At the r2SCANh+SOC level, tetragonal ordered In₀.₄Ga₀.₄Al₀.₂As (I4̄m2) (+1.6% biaxial strain in the (001) plane) shows a mean atomic volume of 25.2 A^3/atom. At the MS1 level, trigonal MoTaC₂ (P3m1) shows a mean atomic volume of 12.5 A^3/atom. At the PBEsol level, rhombohedral PdAu₂Zn₂ (R3̄m) (at 6 GPa) shows a mean atomic volume of 14.6 A^3/atom. At the r²SCAN level, ZrCdIn2 (P4/mmm) shows a mean atomic volume of 21.6 A^3/atom. At the PET-OMat-S (machine-learned potential) level, inverse perovskite Lu₃InN shows a mean atomic volume of 20.5 A^3/atom. When Lu3InN (Pm-3m) is measured, the volume is 20.39 Å³/atom (diffraction). According to rVV10+U, tetragonal ordered Cd₀.₅Zn₀.₅S (P4̄m2) (at 1.5 GPa) has a mean atomic volume of 22.3 A^3/atom. At the SevenNet-0 (machine-learned potential) level, cubic Rb₂NaAlH₆ (Fm3̄m) shows a mean atomic volume of 14.8 A^3/atom. According to r²SCAN, cubic Pd₇Cd (Fm3̄m) (-2.4% uniaxial strain along [110]) has a mean atomic volume of 15.2 A^3/atom. According to r²SCAN, rhombohedral cadmium cyanamide (R3̄m) has a mean atomic volume of 13.2 A^3/atom. In the lab, it shows a volume of 13.10 Å³/atom (diffraction). According to HSE06, CdAlSbSe (R3m) (-3% biaxial strain in the (0001) plane) has a mean atomic volume of 27.8 A^3/atom. According to PET-MAD-S 1.6 (machine-learned potential), tetragonal B₂NP (I4̄2d) (at 6 GPa) has a mean atomic volume of 8.4 A^3/atom. According to r²SCAN, Ti3CoRh2 (P4/mmm) has a mean atomic volume of 14.3 A^3/atom. According to HSE06, W2MoB2 (P4/mbm) has a mean atomic volume of 11.3 A^3/atom. At the PET-MAD-S 1.6 (machine-learned potential) level, In2C3N6 (R-3c) shows a mean atomic volume of 13.9 A^3/atom. At the HSE06 level, tetragonal LaMn₂Si₂ (I4/mmm) (remark: doubtful) shows a mean atomic volume of 19.5 A^3/atom. Experimentally, it has a volume of 18.03 Å³/atom (diffraction). According to HSE06, orthorhombic InSnSb₂ (Cmmm) has a mean atomic volume of 28.5 A^3/atom. According to r²SCAN, rock salt indium phosphide (Fm3̄m) (+0.5% biaxial strain in the (110) plane) has a mean atomic volume of 20.9 A^3/atom. Experimentally, unstrained InP (F-43m) has a volume of 25.03 Å³/atom (diffraction). According to HSE06, orthorhombic CrNbC₂ (Pmm2) has a mean atomic volume of 9.7 A^3/atom. According to TPSS, orthorhombic TiRuPdPt (Pmmm) has a mean atomic volume of 14.5 A^3/atom. According to PET-OMat-S (machine-learned potential), rhombohedral ZnSnAsSb (R3m) has a mean atomic volume of 29.4 A^3/atom. At the BEEF-vdW level, cubic CaLiScIn (F4̄3m) shows a mean atomic volume of 25.2 A^3/atom. According to PET-OMat-S (machine-learned potential), AgBiS (Pnma) has a mean atomic volume of 29.0 A^3/atom. At the r²SCAN level, CdSiP2 (I-42d) (+2.4% uniaxial strain along [110]) shows a mean atomic volume of 21.4 A^3/atom. At the PET-OMat-S (machine-learned potential) level, orthorhombic Cu₂ZnZrS₂Te₂ (Fmm2) (at 4 GPa) shows a mean atomic volume of 21.7 A^3/atom. According to MACE-MPA-0 (machine-learned potential), cubic Ba₂ErSbO₆ (Fm3̄m) has a mean atomic volume of 15.2 A^3/atom. Experiment gives it a volume of 14.80 Å³/atom (diffraction). At the HSE06 level, monoclinic AgGe₂P₃ (Cm) shows a mean atomic volume of 20.9 A^3/atom. According to HISS, SrPtO3 (Imma) has a mean atomic volume of 12.1 A^3/atom. According to PET-OMAD-S (machine-learned potential), delta′-NbN (P63/mmc) (at 2.5 GPa) has a mean atomic volume of 10.4 A^3/atom. When NbN (P63/mmc) at ambient pressure is measured, the volume is 10.55 Å³/atom (diffraction). At the SG4 level, Hg3SeTe2 (I-4m2) shows a mean atomic volume of 32.6 A^3/atom. At the r²SCAN level, hexagonal NaLa₂C₃O₉F (P6̄m2) shows a mean atomic volume of 12.2 A^3/atom. According to r²SCAN, monoclinic V₄CrW (P2/m) has a mean atomic volume of 13.3 A^3/atom. According to SG4, orthorhombic Co₂PtNiAlSi (I2₁2₁2₁) (-1% biaxial strain in the (100) plane) has a mean atomic volume of 13.1 A^3/atom.